Calculated properties

Crystal	Space group	System	measured	Method	Remark	Result
orthorhombic Na₂FeC₅N₆H₄O₃	Pnnm, No. 58	-	optical gap = 2.5 eV (single crystal, along c, 100 K, polarized absorption)	MS1	-	computed smallest direct gap 2.525 eV
Pb3ZnHg2Te6	Cmmm	-	-	MACE-MPA-0 (machine-learned potential)	-	shear modulus (Hill average) 14.50 GPa; Young's modulus (Hill average) 38.17 GPa; Poisson's ratio (Hill average) 0.316; longitudinal speed of sound in a polycrystal 2.597 km/s; transverse speed of sound in a polycrystal 1.346 km/s; elastic Debye temperature 141.2 K
trigonal MnAs₂O₆	P-31m, No. 162	in the MnSb₂O₆ lattice	-	LDA	-	net moment 0.6 μB per atom
triclinic C₆H₁₁NSe₅	P1, No. 1	at 6 gigapascals	-	TPSSh	-	computed smallest direct gap 1.886 eV
trigonal Ga₆N₂P₃As	P3m1, No. 156	+3% [1-100]/[0001] shear strain	-	MN15	-	computed band gap 1.3 eV
trigonal Cd₂Zn₄S₅Te	P3, No. 143	-1.5% (0001) biaxial strain	-	r²SCAN	-	volume 22 Å³ per atom
hexagonal HfV₆P₄	P-6m2, No. 187	-	-	MACE-MPA-0 (machine-learned potential)	-	lowest optical phonon at the zone centre (negative if imaginary) 85.46 cm⁻¹
orthorhombic Ga₂AsSb	Amm2, No. 38	-	-	r²SCAN	-	energy of formation -0.3 eV per atom
orthorhombic In₃Ga₃PSb₅	Pmm2, No. 25	-	-	r²SCAN	doubtful	refractive index at 193 nm 0.612
orthorhombic SiSe₂	-	-	-	HSE06@PBE	-	computed smallest direct gap 2.857 eV
trigonal Cd₂PbS₃	P-3m1, No. 164	-	-	MACE-MPA-0 (machine-learned potential)	-	bulk modulus 64 GPa
tetragonal U₄Te₃O₄	I4/mmm, No. 139	+1.5% strain applied along the [001] axis	-	optPBE-vdW	-	largest spin moment on one atom 2.483 μB
tetragonal TaCo₄Al₅	P4/mmm, No. 123	-	-	HSE06	-	volume 12 Å³ per atom
C4H5NO4Se	P-1	on the lattice of C4H5NO4S	-	DD-RSH-CAM	-	computed smallest direct gap 5.793 eV
OII-HfO₂	-	-3% (001) biaxial strain	unstrained HfO2 (P21/c): volume = 11.53 Å³/atom (diffraction)	PBEsol	-	volume 9 Å³ per atom
cubic SrNbO₃	-	-	SrNbO3 (Pnma): volume = 13.07 Å³/atom (diffraction)	r²SCAN	-	volume 13 Å³ per atom
trigonal KCdCrBr₆	P312, No. 149	-	-	PBEsol+DMFT	-	largest lasting moment of a d shell in the paramagnet 3.136 μB; largest instantaneous moment of a d shell 3.309 μB
tetragonal CO₂	P4₂/mnm, No. 136	at 1 gigapascals	-	mBEEF	doubtful	hole mass (harmonic mean over directions) 2.676 m_e
trigonal TaW₂S₄Se₂	P3m1, No. 156	(0001) plane strained biaxially by +2.25%, remaining dimensions unchanged	-	r2SCAN+D3(BJ)	-	density of states within about 0.2 eV of the Fermi level 0.269 states/eV per atom; energy relative to the unstrained cell 16.04 meV/atom; mean in-plane stress, positive in tension 5.635 GPa
tetragonal Ta₂MnRu₃	P4/mmm, No. 123	-	-	PBEsol	-	density 13.44 g/cm³; mean distance to the nearest neighbour 2.661 Å; lattice constant a 3.136 Å; lattice constant c 9.045 Å; mean distance from the Ta site to its 14 nearest neighbours 2.874 Å
tetragonal MoRu₄Cu	I422, No. 97	-	-	PET-OMat-S (machine-learned potential)	-	elastic constant C11 260.4 GPa; elastic constant C12 275.9 GPa; elastic constant C13 182.1 GPa; elastic constant C33 313.1 GPa; elastic constant C44 36.99 GPa
cubic Ta₆PdGa	Pm-3, No. 200	-	-	r²SCAN	-	density 15.17 g/cm³; mean distance to the nearest neighbour 2.652 Å; lattice constant a 5.169 Å; mean distance from the Ta site to its 14 nearest neighbours 3.004 Å
orthorhombic AlB₂N₂As	Fmm2, No. 42	-	-	rev-vdW-DF2	-	energy of formation -0.6 eV per atom
tetragonal Sb₄GaAs₅	I-4, No. 82	in the In₄GaAs₅ lattice	-	r²SCAN	-	mean distance to the nearest neighbour 2.635 Å; mean distance from the Sb site to its 4 nearest neighbours 2.781 Å